Simulation summary

[DFT-HSE06] ScAg (Cmcm): formation energy = -0.2 eV/atom [experiment: ScAg (Pm-3m): formation enthalpy -52.5 kJ/mol]
[vdW-DF] InGa4NAs4 (R3m) (remark: doubtful: it includes the strain energy of another functional's geometry): formation energy = -0.2 eV/atom